First-principles data

- Mo3Ru2Ni [P-6m2], neutral Ni vacancy, 54-site supercell: DFT-r2SCAN density of states within about 0.4 eV of the Fermi energy 0.849 states/eV per atom
- La3Pt4Zn4 [C2/m], Cd substituting for Zn, 1 in 12: DFT-PBEsol ΔE_sub 0.4 eV
- InGa4As4Sb [Cm], (010) facet, slab thickness = 6.2 Å: DFT (LDA) electron affinity 4.8 eV
- AlB2-type NbB2 [P6/mmm], Y substituting for Nb, 4.17% Y: DFT-r2SCAN density of states within about 0.4 eV of the Fermi energy 0.313 states/eV per atom
- Pt4Cu3 [R3], Pt-site Au (site 1 of 2), site fraction 1/16: r²SCAN+SOC density of states within about 0.4 eV of the Fermi energy 0.717 states/eV per atom
- Ag2Al [P-62m]: DFT-HSE06 theoretical Eg 0.0 eV
- CoPt8 [I4/mmm], (100) facet, slab thickness = 12.4 Å: DFT-HSE06 magnetic moment per atom 0.6 Bohr magnetons per atom
- NaLiBa2H6 [P4/mmm], neutral Ba-on-Li antisite, 40-atom cell, from the pure elements: MACE-MPA-0 (machine-learned potential) (remark: doubtful) ΔEf 3.2 eV
- orthorhombic Sb2Se3, ultrathin sheet, 1L: HSE06@PBE E_vac − E_VBM 5.5 eV; vs lab value: Sb2Se3 (orthorhombic, Pbnm setting, Pnma): ionisation energy = 5.13 eV ((100) face, XPS valence band edge and secondary electron cut-off)
- Al7RhNi6Ag2 [I-42m]: MACE-MPA-0 (machine-learned potential) (remark: doubtful: the cell and its end members may not have kept one structure) mixing energy relative to Al4Ni3Ag and Rh4Ni3Ag in the P-4m2 structure -145.9 meV/atom
- Mg3La4Y [P4/mmm], (110) facet, slab thickness = 5.4 Å: DFT-r2SCAN average nearest-neighbor distance 3.338 Å, vertical distance between the film's topmost and bottommost nuclei 3.734 Å, shortest interatomic contact 3.276 Å
- Sc2SbS [R3m], (11-20) surface, 9.3 Å film: DFT-PBEsol surface energy 1.1 J m⁻²